Comparing methods with experiment: volume

monoclinic N2O4 (P21/c): calculated: optB86b-vdW 13.1 Å³/atom; HSE06+D3 13.24 Å³/atom; the learned potential PET-MAD, at its own relaxed structure and not DFT's 13.46 Å³/atom; rev-vdW-DF2 13.34 Å³/atom; PET-MAD-S 1.6+D3(BJ) (machine-learned potential) 12.85 Å³/atom; r2SCAN+D4 12.7 Å³/atom; rVV10 12.75 Å³/atom; PBEsol+D3 11.97 Å³/atom | expt.: 13.54 Å³/atom (228 K, diffraction)
YbPS4 (I41/acd): calculated: r²SCAN 22.79 Å³/atom | expt.: 22.49 Å³/atom (diffraction)
pyrite RuS2: calculated: HSE06+D3 14.19 Å³/atom | expt.: 14.72 Å³/atom (diffraction)
spinel MgFe2O4: calculated: PBE+U 11.11 Å³/atom; r²SCAN 10.75 Å³/atom; r2SCAN+U 10.84 Å³/atom; HSE 10.77 Å³/atom | expt.: 10.43 Å³/atom (diffraction)